Computed values

tetragonal Ti2Cu3 in P4/nmm, No. 129 (shear strain of +2.25% between the [100] and [001] directions) was studied in DFT-PBEsol, where its magnetization M equals 0.06 Bohr magnetons per atom.
Mn2CuGe in P4/mmm (spins parallel) was studied in DFT-PBEsol, where its magnetization M equals 1.25 Bohr magnetons per atom.
rhombohedral NiPbF6 in R-3, No. 148 was studied in revPBE0, where its magnetization M equals 0.25 Bohr magnetons per atom.
Within AM05, trigonal TaNbCo4 in P-3m1, No. 164 is found to have a magnetization M of 0.12 Bohr magnetons per atom.
Within PBEsol+U, LaGdNi4Ga2 in P-6m2 (at 12 GPa) is found to have a magnetization M of 0.89 Bohr magnetons per atom.
Zr6FeIn5 in Immm was studied in DFT-r2SCAN, where its magnetization M equals 0.16 Bohr magnetons per atom.
monoclinic UCu2P2O10 in C2/m, No. 12 ((010) in-plane biaxial strain of +1%) was studied in HSE03, where its magnetization M equals 0.00 Bohr magnetons per atom.
rhombohedral RbPrSe2 in R-3m, No. 166 (at a pressure of 1.5 GPa) was studied in DFT-r2SCAN, where its magnetization M equals 0.50 Bohr magnetons per atom.
monoclinic LaY2Co4Ga2 in C2/m, No. 12 (uniaxial [001] strain of +1.5%) was studied in DFT-r2SCAN, where its magnetization M equals 0.57 Bohr magnetons per atom.
ScMnNS in P4/mmm was studied in mBEEF, where its magnetization M equals 1.14 Bohr magnetons per atom.
Within WC, 2H-CsNiF3 (FM) is found to have a magnetization M of 0.40 Bohr magnetons per atom. In experiments on CsNiF3 (phase not stated), the saturation moment per atom is 0.12 μB (4.2 K, not the form ordering near 2.7 K).
rhombohedral Sr2La2NiW2O12 in R-3m, No. 166 was studied in DFT-HSE06, where its magnetization M equals 0.11 Bohr magnetons per atom. Experiment gives Sr2La2NiW2O12 (R-3) a saturation moment per atom of 0.1016 μB (powder, 2 K, SQUID saturation magnetization).